Compound, Space group, Case, Theory, Remark, Result, lab value
ordered NbS₀.₅SeTe₀.₅, No. 156, -, PBE+D3(BJ), -, cell length a 3.440 Å; c lattice constant 12.61 Å; density 6.469 g/cc; mean NN distance 2.579 Å; min. Nb–1NN distance 2.444 Å; longest center-to-vertex distance in the Nb coordination polyhedron 2.599 Å, -
ordered Mg₀.₇₅Cd₀.₂₅S, No. 215, under biaxial strain of -3% in the (111) plane, DFT (PBEsol), -, V/N 22.3 Å3/atom, -
TiVO₃, No. 161, under biaxial strain of -1% in the (10-10) plane, DFT (r2SCAN), -, max. atomic spin moment ms 2.120 μB; energy difference ΔE with respect to the unstrained lattice 2.270 meV atom⁻¹; ⟨σ∥⟩ (tension positive) -3.252 GPa, -
2H-SiC, P63mc, started as wurtzite, DFT (r2SCAN), -, V/N 10.3 Å3/atom, volume 10.34 Å³/atom (diffraction)
TiMoCSn, No. 25, -, DFT (PBE), -, density of electronic states g(E) within roughly 0.2 eV on either side of the Fermi level 1.123 states/eV per atom; mean Fermi velocity ⟨vF⟩ 2.295 10⁵ m/s, -
K2Zn3N2Te, P6/mmm, at 1 GPa, DFT (LDA), -, V/N 23.0 Å3/atom, -
ordered Sc₁.₅Al₀.₅YN₃, No. 8, -, revTPSS, doubtful: it includes the strain energy of another functional's geometry, enthalpy of formation -1.69 eV per atom, -
ordered InP₀.₅Sb₀.₅, No. 156, +1.5% strain applied along the [0001] axis, SevenNet-l3i5 (machine-learned potential), without LO-TO splitting, highest Γ-point phonon frequency 297 cm⁻¹, -
ordered Cd₀.₂Hg₀.₂Zn₀.₆S, No. 160, "+1.6% biaxial strain parallel to (0001), zero out-of-plane strain", DFT (r2SCAN), -, hole conductivity effective mass (directional harmonic mean) 0.422 mₑ; energy difference ΔE with respect to the unstrained lattice 4.770 meV atom⁻¹; ⟨σ∥⟩ (tension positive) 2.276 GPa, -
CrFeNi₂P₂, No. 189, -, PET-OMat-S (machine-learned potential), -, V/N 11.2 Å3/atom, -
BiVAs₂Cl₂, No. 187, -, PBE+D3(BJ), -, density 6.316 g/cc; mean NN distance 2.786 Å; cell length a 3.159 Å; c lattice constant 14.62 Å; mean distance d_avg of the 6 nearest atoms from the V site 2.413 Å, -
NaCl-type InSb, -, -, DFT (PBE), doubtful, mean Fermi velocity ⟨vF⟩ 9.609 10⁵ m/s, -
Y₂CoGa₈, No. 123, under biaxial strain of +1.6% in the (110) plane, DFT (LDA), -, calculated band gap 0.00 eV, -
ScBN₂, No. 33, -, DFT (PBE), -, enthalpy of formation -1.14 eV per atom, -
Zn3SeTe2, Imm2, -, TPSS, -, enthalpy of formation -0.49 eV per atom, -
Re₃S₄Cl, No. 2, "+3% biaxial strain parallel to (001), zero out-of-plane strain", PBE+D3(BJ), -, hole conductivity effective mass (directional harmonic mean) 0.994 mₑ; energy difference ΔE with respect to the unstrained lattice 14.90 meV atom⁻¹; ⟨σ∥⟩ (tension positive) 3.667 GPa, -
WTiO₄, No. 65, under biaxial strain of -2% in the (010) plane, DFT (PBE), -, longest center-to-vertex distance in the O coordination polyhedron 2.027 Å; εzz (z normal to the (010) plane) 0.814 %, -
K₂BiNbO₆, No. 25, -, MACE-MPA-0 (machine-learned potential), -, V/N 14.7 Å3/atom, -
NbSe2, I41/a, -, DFT (PBE), doubtful: it includes the strain energy of another functional's geometry, enthalpy of formation -0.62 eV per atom, -
Ti₃MoSi₃Ge, No. 25, -, DFT (PBEsol), -, density of electronic states g(E) within roughly 0.2 eV on either side of the Fermi level 0.618 states/eV per atom, -
CuO, No. 131, -1.2% strain applied along the [001] axis, DFT (PBE), -, avg. transverse strain εT 0.536 %, -
GaCu₂Zn, No. 123, constrained to the NiCu₂Zn lattice, SevenNet-l3i5 (machine-learned potential), -, lowest Γ-point phonon frequency excluding acoustic modes (imaginary reported as negative) 137.6 cm⁻¹, -
GeSe₂, -, "2D form, biaxially strained in plane by +3.2%", PET-MAD-S 1.6 (machine-learned potential), -, lowest Γ-point phonon frequency excluding acoustic modes (imaginary reported as negative) 80.72 cm⁻¹, -
PbTa₄C₄Sn, No. 156, -, DFT (LDA), doubtful: it includes the strain energy of another functional's geometry, enthalpy of formation 0.21 eV per atom, -
ordered GaP₀.₆As₀.₄, No. 160, -, r2SCAN+D4, -, calculated band gap 1.62 eV, "GaP0.6As0.4 (alloy, F-43m): band gap 2.1 eV (300 K)"
MgMn3Te4, P-4m2, -, SevenNet-0 (machine-learned potential), -, V/N 32.9 Å3/atom, -
zinc-blende ZnS, F-43m, +1.6% uniaxial strain along [001], DFT (PBEsol), -, electron band mass 0.17 mₑ, unstrained ZnS (F-43m): electron mass 0.2 m_e (infrared cyclotron resonance in pulsed fields)
CdSnS₂, No. 99, pressurized to 2 GPa, rev-vdW-DF2, -, V/N 22.4 Å3/atom, -
ordered InAs₀.₆₂₅Sb₀.₃₇₅, No. 6, -, PBE+D3(BJ), doubtful: it includes the strain energy of another functional's geometry, enthalpy of formation -0.10 eV per atom, -
TiCr₃Al₂C₂, No. 156, -, DFT (PBEsol), -, cell length a 2.869 Å; c lattice constant 12.84 Å; density 5.114 g/cc; mean NN distance 2.139 Å, -
K₂HfMoO₆, No. 123, -, PET-OMat-S (machine-learned potential), -, GH 99.09 GPa; isotropic Young's modulus in the Voigt–Reuss–Hill (VRH) scheme 242.5 GPa; elastic stiffness c11 351.3 GPa; elastic stiffness c12 56.26 GPa; elastic stiffness c13 56.66 GPa; elastic stiffness c33 282.1 GPa, -
YLuSi₂O₇, No. 5, -, DFT (PBEsol), -, lowest Γ-point phonon frequency excluding acoustic modes (imaginary reported as negative) 100.3 cm⁻¹; mean high-frequency relative permittivity 3.302; polarization-averaged long-wavelength refractive index 1.817, -